Calculated properties

crystal	symmetry	system	method	cell volume per atom [Å³/atom]	lab value
Zr₃SiC₂N₂	#186	-	r2SCAN meta-GGA	12.1	-
Li₄Sr₃CaGa₃AlN₈	#6	-	r2SCAN meta-GGA	12.6	-
cubic antiperovskite Mg₃SbN	-	-	r2SCANh	16.3	-
vulcanite CuTe	Pmmn	-	r2SCAN meta-GGA	24.1	volume = 21.37 Å³/atom (diffraction)
RbScO(CN₂)	#129	-	r2SCAN+rVV10	17.8	-
NaTiVO₄	#62	-	r2SCAN meta-GGA	10.3	-
TaNi₂Ir	#63	-	r2SCAN meta-GGA	13.0	-
Nb₇S₃	#12	NM calculation	r2SCAN meta-GGA	17.5	-
AlB₂P₃	#9	-	r2SCAN meta-GGA	14.3	-
BaMnO₂	#152	-	r2SCANh	17.2	-
NbRh₃Ga₂	#129	-	r2SCAN meta-GGA	14.3	-
Au₂Ge₃Si₂	#51	-	r2SCAN meta-GGA	20.8	-
Sc7GaN7	P4/nmm	-	r2SCAN meta-GGA	12.2	-
VFeOsAl	#216	-	r2SCANh	12.4	-
BeB₂N₂	#156	-	r2SCAN meta-GGA	6.5	-
ZnNiWO6	P42nm	-	r2SCAN+U	10.1	-